First-principles data

Task: estimate the MS-B86bl result for Ta (Im-3m, No. 229) (-0.5% equibiaxial strain in (111)).
Answer: V/N 17.7 Å³ per atom
Experimentally, unstrained Ta (Im-3m) has a volume of 18.06 Å³/atom (diffraction).

Q: What does r²SCAN give for Cd3PbSe4 (Pm-3m, No. 221)?
A: The crystal density is 7.258 g cm⁻³, the mean nearest-neighbour (NN) spacing is 2.908 Å, the cell length a is 5.817 Å, the mean bond length at the Pb site for 6-fold coordination is 2.908 Å and the mean bond length at the Cd site for 6-fold coordination is 2.908 Å.

Q: What does evGW@r2SCAN give for GaOPSr (P3m1, No. 156)?
A: The calculated VBM–CBM gap is 3.20 eV.

Task: estimate the GGA-PBEsol result for MgHf2Ir (Fm-3m).
Answer: E_f -0.31 eV atom⁻¹

Q: What does GGA-PBEsol give for InMg2Ru (Imm2, No. 44)?
A: The incompressibility is 88 GPa.

Q: What does MACE-MPA-0 (machine-learned potential) give for ordered ScSe0.5S0.5 (R-3m, No. 166)?
A: The V/N is 19.1 Å³ per atom.

Task: estimate the MACE-MPA-0 (machine-learned potential) result for AsIn4NPSb (Cm, No. 8).
Answer: V/N 26.0 Å³ per atom

Q: What does GGA-PBEsol give for CdK2STe2Zn (Cm, No. 8)?
A: The harmonic mean of the directional hole effective masses is 0.443 m₀, the G_VRH is 9.16 GPa, the isotropic Young's modulus in the Voigt–Reuss–Hill (VRH) scheme is 23.99 GPa, the max. Γ phonon freq. (computed cell) is 340.3 cm⁻¹, the energy relative to the composition-weighted average of K2Cd2STe2 and K2Zn2STe2 in their C2/m forms is 6.246 meV per atom and the isotropic Poisson ratio (VRH) is 0.310.

Q: What does rSCAN give for ordered Hf0.25Zr0.25Ti0.5N (Cmmm, No. 65)?
A: The mean density of states in a window of roughly ±0.2 eV centred on EF is 0.422 states/eV per atom.

Q: What does GGA-PBEsol give for AgF6Se (Fm-3m, No. 225) (remark: without LO-TO splitting)?
A: The top zone-centre optical mode is 472 cm⁻¹.

Task: estimate the MACE-MPA-0 (machine-learned potential) result for BaGa3Pd (I4mm, No. 107).
Answer: minimum optical phonon frequency ω_min at the Γ point (imaginary modes negative) 66.80 cm⁻¹

Q: What does r²SCAN give for B-type O3Y2 (+1.5% [100] uniaxial strain)?
A: The V/N is 13.8 Å³ per atom.
Measurements on unstrained O3Y2 (Ia-3) find a volume of 14.81 Å³/atom (diffraction).

Task: estimate the DD-PBE0 result for monoclinic AlNbO4 (C2/m, No. 12).
Answer: calculated Eg (direct) 6.189 eV

Task: estimate the PET-OMat-S (machine-learned potential) result for GeSi4Sn (Cm, No. 8).
Answer: incompressibility 71 GPa

Q: What does HSE give for Al5Ir4Mo (P4/mmm, No. 123)?
A: The mean density of states in a window of roughly ±0.2 eV centred on EF is 0.261 states/eV per atom.

Task: estimate the GGA-PBEsol result for AsO6PbV (P312, No. 149).
Answer: θD from the mean sound velocity 385.2 K